Computed values

DFT-PBEsol run on α-tantalum metal, 1.5 GPa finished: lattice parameter along the a axis = 3.275 Å, density = 17.11 g/cm^3, mean nearest-neighbour (NN) spacing = 2.836 Å, shortest Ta–neighbor distance in the first coordination shell = 2.836 Å, longest Ta–X distance (X = first-shell neighbor) = 2.836 Å, dilatation ΔV/V = -0.698 %; vs expt.: Ta (cubic, Im-3m) at ambient pressure: a = 3.3 Å, density 16.6 g/cm³
DFT-PBE run on Sr2WO5 (space group C2/m) finished: calculated direct band gap = 2.909 eV; vs expt.: Sr2WO5 (Pna21): band gap 4.0 eV (powder, UV-vis diffuse reflectance)
vdW-DF-C09 run on PdSe2 (space group Pa-3), started as Pbca finished: volume per atom = 20 Å^3/atom; vs expt.: PdSe2 (Pbca): volume 21.20 Å³/atom (diffraction)
DFT-PBE run on strontium zirconium oxide (space group Pnma) finished: calculated direct band gap = 3.733 eV
MACE-MPA-0 (machine-learned potential) run on TiWCN (space group R3m) finished: volume per atom = 10 Å^3/atom
PET-MAD-S 1.6 (machine-learned potential) run on Zr2Ge2PCl (space group P4mm) finished: C44 = 68.22 GPa, ν (Hill average) = 0.250, polycrystalline longitudinal elastic wave velocity v_l = 5.809 km s⁻¹, polycrystalline transverse sound velocity = 3.353 km s⁻¹, θ_D from the mean sound velocity = 420.1 K
r2SCAN+D3(BJ) run on nevskite (bismuth monoselenide) (space group P-3m1), +0.5% biaxial strain parallel to (0001) finished: calculated band-gap energy = 0.0 eV
DFT-PBEsol run on Na3V6N11 (space group P4bm) finished: volume per atom = 14 Å^3/atom
AM05 run on ScYAlN3 (space group P3m1) (remark: doubtful: the gap is so narrow that the bands may be inverted) finished: reciprocal of the direction-averaged inverse hole effective mass = 0.418 mₑ
DFT (r2SCAN) run on ordered Si0.25Ge0.75O2 (space group C2), +2% axial strain along [010] at fixed cross-section finished: mean nearest-neighbour (NN) spacing = 1.694 Å, shortest O–neighbor distance in the first coordination shell = 1.622 Å, longest O–X distance (X = first-shell neighbor) = 1.750 Å
SevenNet-l3i5 (machine-learned potential) run on ordered CdSnS1.5Te0.5 (space group Pmmm) finished: volume per atom = 25 Å^3/atom
LAK run on quadruple perovskite SrCu3Ru4O12 finished: calculated band-gap energy = 0.0 eV
DFT-PBEsol run on ordered Si2.5Ge0.5N4 (space group Pm), -0.75% strain applied along the [100] axis finished: calculated band-gap energy = 4.0 eV
DFT-PBEsol run on AgBi2 (space group Cmcm) (remark: without LO-TO splitting) finished: maximum zone-center phonon frequency (no LO-TO splitting) = 107 cm-1
DFT-PBEsol run on SnSi5C6 (space group Cm), +1.2% biaxial strain parallel to (001) finished: volume per atom = 11 Å^3/atom
RPBE run on NiSi2 (space group Fm-3m) finished: volume per atom = 14 Å^3/atom; vs expt.: volume 13.17 Å³/atom (diffraction)